Computed values

Q: What does HSE03 give for MgCd2SSe2 (Imm2) (-2.4% biaxial strain in the (001) plane)?
A: The calculated Eg is 1.90 eV.

Experimentally, Li2O (Fm-3m) has a band gap of 8.0 eV.
Task: estimate the GW (G0W0@PBE) result for Li2O (lithia) (Pn-3m).
Answer: calculated Eg 4.50 eV

Q: What does HSE06@PBE give for perovskite SrBiO3 ((001) in-plane biaxial strain of +1.5%)?
A: The calculated Eg is 1.07 eV.

Task: estimate the CHGNet 0.3.0 (machine-learned potential) result for Cs2PbSe3 (C2/m) (at 1.5 gigapascals).
Answer: cell volume per atom 36.4 Å3/atom

Task: estimate the MACE-MPA-0+D3(BJ) (machine-learned potential) result for ordered MoS1.5Se0.5 (P2_1/m).
Answer: E_f -0.91 eV/atom

Q: What does PBE give for Lu3ScCo2 (Fd-3m)?
A: The lattice parameter a is 12.42 angstrom.

Q: What does PET-OMat-S (machine-learned potential) give for ReRu (P3m1)?
A: The lowest Γ-point phonon frequency excluding acoustic modes (imaginary reported as negative) is 45.21 1/cm.

Task: estimate the PBE result for Cd3SnS4 (Pm-3m).
Answer: density of electronic states g(E) within roughly 0.2 eV on either side of the Fermi level 0.153 states/eV per atom

Q: What does GFN1-xTB (tight binding) give for a two-dimensional crystal of ZrSSe (under an in-plane biaxial strain of +2%)?
A: The strain energy is 6.650 meV atom⁻¹ and the average in-plane stress (tensile positive) is 1.207 N/m.

Task: estimate the LDA result for Zr3CN2 (I4/mmm) (remark: doubtful: it includes the strain energy of another functional's geometry).
Answer: E_f -1.97 eV/atom

Q: What does PBEsol give for KLaNBr (R3m) (remark: doubtful)?
A: The reciprocal of the direction-averaged inverse hole effective mass is 1.416 mₑ.

Task: estimate the PBE result for Hg2SnSe2Te (P3m1) (at 1.5 gigapascals).
Answer: cell volume per atom 26.0 Å3/atom

In the lab, SrRuO3 (orthorhombic, Pnma) shows a density of 6.484 g/cm³.
Q: What does PBE give for SrRuO3 (monostrontium ruthenate) (Imma)?
A: The crystallographic density Dx is 6.313 g/cm³, the average nearest-neighbour interatomic distance is 2.103 angstrom, the lattice parameter a is 5.572 angstrom, the lattice parameter b is 7.885 angstrom, the unit-cell edge length c is 5.668 angstrom and the smallest separation between any ruthenium atom and another atom is 2.007 angstrom.

Task: estimate the HSE06@PBE result for HfSi2O6 (C2).
Answer: calculated Eg 6.74 eV

Q: What does LDA give for Ga4Al2N3As3 (P3m1)?
A: The density of electronic states g(E) within roughly 0.4 eV on either side of the Fermi level is 0.088 states/eV per atom.

Task: estimate the PBEsol result for K6ZnS4 (P6_3mc) (uniaxial strain ∥ [11-20]: +0.75%).
Answer: calculated Eg^dir 2.021 eV

Q: What does PBE+rVV10L give for VTaSe4 (P-6m2) (+0.8% biaxial strain in the (0001) plane)?
A: The magnetic moment is 0.15 μB/atom.

Q: What does PET-OMat-S (machine-learned potential) give for indium(III) antimonide-I ((001) in-plane biaxial strain of +3%)?
A: The strain energy is 8.250 meV atom⁻¹ and the average of the two in-plane principal stresses (tension taken as positive) is 1.325 GPa.

Task: estimate the PBE result for TaSbO5 (I4mm) (at 7.5 gigapascals) (remark: doubtful).
Answer: electron effective mass 1.32 mₑ

When unstrained Zr0.5Ti0.5O2 (orthorhombic, Pbcn) is measured, the density is 5.06 g/cm³.
Q: What does PBEsol give for ordered Zr0.5Ti0.5O2 (Cmmm) ((001) in-plane biaxial strain of +1%)?
A: The lattice parameter a is 6.708 angstrom, the lattice parameter b is 6.774 angstrom, the unit-cell edge length c is 3.087 angstrom, the crystallographic density Dx is 4.808 g/cm³, the average nearest-neighbour interatomic distance is 1.996 angstrom and the distance from titanium to the closest atom in its first coordination shell is 1.973 angstrom.

Task: estimate the HSE06@PBE result for Al2B2N3As (Pmm2) (at 4 gigapascals).
Answer: calculated Eg^dir 1.387 eV

Task: estimate the PBE result for HfSi3O8 (P2).
Answer: cell volume per atom 8.9 Å3/atom

Q: What does PBEsol give for Li2PtF6 (lithium hexafluoroplatinate(IV)) (P4_2/mnm) ((001) in-plane biaxial strain of +2%)?
A: The strain energy is 1.706 meV atom⁻¹ and the average of the two in-plane principal stresses (tension taken as positive) is 1.925 GPa.

Task: estimate the r2SCAN result for KCdSb (P4/nmm) (remark: doubtful: so small a gap may close between the k-points).
Answer: calculated Eg 0.02 eV